Computed values

- orthorhombic BaNi2B2O7 (Cmcm): r2SCAN largest spin moment on one atom 1.860 μB
- cubic Rb3GdO3 (I-43m): PBE+U largest spin moment on one atom 6.870 μB
- cubic Ru7Pt (Im-3m): LDA (VWN) largest spin moment on one atom 0.000 μB
- monoclinic HfV3O8 (C2/m): LDA+U largest spin moment on one atom 1.060 μB
- monoclinic MgCoMo2O8 (C2/m): PBE+U largest spin moment on one atom 2.740 μB
- MnSe2O6 (P21/c): PBE+U largest spin moment on one atom 3.150 μB
- rhombohedral yttrium orthochromite (R-3c): LDA largest spin moment on one atom 2.463 μB; vs experiment: YCrO3 (orthorhombic perovskite, Pnma): ordered moment = 2.45 μB (for Cr, 12 K, neutron powder diffraction)
- orthorhombic Li3AuMn2O4 (Fddd): r2SCAN largest spin moment on one atom 4.150 μB
- tetragonal NdBi2O4Br (P4/mmm): HSE06+D3(BJ) largest spin moment on one atom 2.831 μB
- trigonal MgCo7O8 (P3m1), ε_[0001] = +1.5%, uniaxial: PBE (remark: not the ground state) largest spin moment on one atom 2.552 μB, energy relative to the unstrained cell 1.149 meV/atom, uniaxial stress, positive in tension 2.156 GPa
- monoclinic Pb4MnS2Te3 (C2/m), ε_biax = +1% in the (001) plane: PBE largest spin moment on one atom 4.673 μB
- orthorhombic Na4LuCrO5 (Cmcm): PBE+U largest spin moment on one atom 2.910 μB
- rhombohedral MnP2FeO6 (R3): r2SCAN largest spin moment on one atom 4.494 μB
- trigonal Eu3Al2Ge4O14 (P321): PBE+U largest spin moment on one atom 6.730 μB
- MnGa4 (Im-3m): PBEsol largest spin moment on one atom 1.027 μB; vs experiment: ordered moment = 0.8 μB (cubic PtHg4 type, for Mn, 1.5 K, neutron powder diffraction)
- triclinic Li3V2FeO6 (P-1): PBE+U largest spin moment on one atom 4.260 μB
- Rb3FeF6 (Fm-3m): PBE+U largest spin moment on one atom 4.420 μB
- tetragonal CaRuO2Se (P4/mmm), at p = 10 GPa: LDA (remark: doubtful) largest spin moment on one atom 0.001 μB
- rhombohedral TlCrS2 (R-3m): PBEsol (remark: not the ground state) largest spin moment on one atom 2.551 μB
- orthorhombic RbNiBiF6 (Imma): PBE+U largest spin moment on one atom 1.830 μB
- RbNiCl3 (P63/mmc), +2% uniaxial strain along [0001], other dimensions held: r2SCAN largest spin moment on one atom 1.577 μB, energy relative to the unstrained cell 1.510 meV/atom, uniaxial stress, positive in tension 1.193 GPa; vs experiment: unstrained RbNiCl3 (P63/mmc): ordered moment = 1.6 μB (for Ni, extrapolated to 0 K)
- monoclinic La8Ni2V2O17 (C2): r2SCAN largest spin moment on one atom 1.810 μB
- orthorhombic Au2FeVF7 (Imma): PBE+U largest spin moment on one atom 3.800 μB
- triclinic K4CoGe2O7 (P-1): r2SCAN largest spin moment on one atom 2.630 μB